How well do first-principles methods describe Na5Co2S4Br (I4mm)?

Lattice constant c: calculated: DFT-PBEsol 6.086 Å | measured: 6.256 Å (single crystal, 293 K, single-crystal X-ray diffraction)
Lattice constant a: calculated: DFT-PBEsol 8.971 Å | measured: 9.146 Å (single crystal, 293 K, single-crystal X-ray diffraction)